Simulation summary

We ran GFN1-xTB (tight binding) on Al5NP4 in I-4 (remark: without LO-TO splitting) and found that its highest-frequency Γ mode without LO–TO splitting is 415 cm⁻¹.

We ran PET-OMAD-S (machine-learned potential) on ordered Ge0.125Si0.875 in Cm, no. 8 (remark: without LO-TO splitting) and found that its highest-frequency Γ mode without LO–TO splitting is 497 cm⁻¹.

When CdFrCl3 in Pm-3m, no. 221 (+0.75% shear strain between [110] and [001]) is calculated with r²SCAN (remark: without LO-TO splitting), the highest-frequency Γ mode without LO–TO splitting is 221 cm⁻¹.

When ZrSi2 in P6422, no. 181 (on the lattice of TaSi2) is calculated with LDA (VWN), the density of electronic states g(E) within roughly 0.2 eV on either side of the Fermi level is 0.444 states/eV per atom.

When CdPbSSe in R3m, no. 160 is calculated with PET-MAD-S 1.6 (machine-learned potential), the VRH shear modulus G is 23.39 GPa, the Young's modulus (Voigt–Reuss–Hill average) is 62.27 GPa, the C11 is 89.43 GPa, the C12 is 48.07 GPa, the C13 is 46.48 GPa and the C33 is 91.38 GPa.

We ran r²SCAN+rVV10 on KrCl2 in P42/mnm, no. 136 and found that its density is 2.044 g/cm3, its mean NN distance is 2.389 Å, its a is 5.896 Å and its c-axis lattice parameter is 7.231 Å.

When Zn2MgTe3 in P-4m2, no. 115 is calculated with GW (G₀W₀@r²SCAN), the computed smallest direct gap is 2.768 eV.

When AlSrSiP3 in P21, no. 4 is calculated with r²SCAN, the mean P–neighbor distance (2 nearest neighbors) is 2.280 Å.

We ran r²SCAN on CdBeGe2P4 in I-4, no. 82 and found that its lowest optical phonon frequency at Γ (imaginary shown as negative) is 95.55 cm⁻¹, its isotropic average of the lattice thermal conductivity tensor at 300 K is 20.60 W/mK, its lattice thermal conductivity κ⊥ (normal to c) at 300 K is 21.23 W/mK and its Tr(κL)/3 at 300 K with zero isotopic mass variance is 22.30 W/mK.

When orthorhombic SnAg3 (-0.75% uniaxial strain along [010]) is calculated with TM, the average volume per atom is 18.1 Å^3/atom. When unstrained SnAg3 (Pmmn) is measured, the volume is 18.49 Å³/atom (diffraction).

We ran HSE on In2Si in I4/mcm, no. 140 (on the lattice of In2Al) and found that its lowest optical phonon frequency at Γ (imaginary shown as negative) is -112.2 cm⁻¹.

We ran r²SCAN on AgScO2 in P63/mmc, no. 194 (+1% biaxial strain in the (0001) plane) and found that its average volume per atom is 14.1 Å^3/atom.

When Sc2O2S in P-3m1, no. 164 is calculated with r²SCAN, the average volume per atom is 13.6 Å^3/atom. As measured, Sc2O2S (P63/mmc) has a volume of 13.43 Å³/atom (diffraction).

When Mg2SiGeO6 in C2/m, no. 12 is calculated with HSE06+BSE, the BSE refractive index at 589 nm is 1.899.

When ScGe in Cmcm, no. 63 is calculated with DFT-LDA, the average volume per atom is 18.0 Å^3/atom.

We ran GGA-PBEsol on GaAlAu4Mg2Ca2 in C222, no. 21 (-4.5% biaxial strain in the (010) plane) and found that its average volume per atom is 19.8 Å^3/atom.

We ran HSE on SnAgBa in P-6m2, no. 187 and found that its computed band-gap energy is 0.00 eV.

When Ag2PtNiO4 in P2/m, no. 10 (+3% uniaxial strain along [010], other dimensions held) is calculated with HSE (remark: without LO-TO splitting), the highest-frequency Γ mode without LO–TO splitting is 726 cm⁻¹.

When FeBiB2O6 in R-3, no. 148 (on the lattice of YFeB2O6) is calculated with PBEsol+SOC, the magnetic moment per atom is 0.50 μ_B/atom.

We ran B1WC on chalcopyrite CdGeAs2 (+3% uniaxial strain along [110], other dimensions held) (remark: doubtful) and found that its computed band-gap energy is 0.40 eV. As measured, unstrained CdGeAs2 (chalcopyrite, I-42d) has a band gap of 0.53 eV (298 K).

When α-V2O5 (+0.75% shear strain between [010] and [100]) is calculated with r²SCAN, the static εr is 16.6. In experiments on unstrained V2O5 (Pmmn), the static permittivity is 14.

When TiHfZnMgN4 in P2/m, no. 10 (+1.2% biaxial strain in the (001) plane) is calculated with r²SCAN, the average volume per atom is 10.7 Å^3/atom.

We ran r²SCAN on SrCuSF in P4/nmm and found that its computed smallest direct gap is 2.043 eV. In experiments on SrCuSF (P4/nmm), the band gap is 3.1 eV.

We ran rev-vdW-DF2 on W2ZrS2Se4 in C2, no. 5 (remark: doubtful: it includes the strain energy of another functional's geometry) and found that its formation enthalpy is -0.74 eV/atom.

When MoNiO3 in R-3, no. 148 (+1% biaxial strain in the (0001) plane) is calculated with GGA-PBEsol, the lowest optical phonon frequency at Γ (imaginary shown as negative) is -96.40 cm⁻¹.

When Ga2Sc2La in I4/mmm, no. 139 is calculated with HSE, the average volume per atom is 24.3 Å^3/atom.

We ran WC on ScZn2LiSe4 in I-42m, no. 121 and found that its computed smallest direct gap is 2.102 eV.

When CsKS in P4/nmm is calculated with r²SCAN, the hole conductivity effective mass (directional harmonic mean) is 1.857 mₑ.

When ZnZrSi in P-6m2, no. 187 is calculated with GGA-PBEsol, the in-plane ρλ product is 42.60 10⁻¹⁶ Ω m² and the ρλ figure of merit for c-axis transport is 39.58 10⁻¹⁶ Ω m².

When Ba2IrCu in R3m (+0.75% biaxial strain in the (0001) plane) is calculated with HSE, the density of electronic states g(E) within roughly 0.2 eV on either side of the Fermi level is 0.351 states/eV per atom, the E_strained − E_unstrained is 1.136 meV/atom and the mean in-plane stress σ∥ (positive = tensile) is 0.673 GPa.

We ran HSE on B7N5P2 in I-4m2, no. 119 (at 10 GPa) and found that its computed smallest direct gap is 1.975 eV.

When PdHf2Mg2 in I4/mmm, no. 139 is calculated with PET-OMAD-S (machine-learned potential), the average volume per atom is 19.8 Å^3/atom.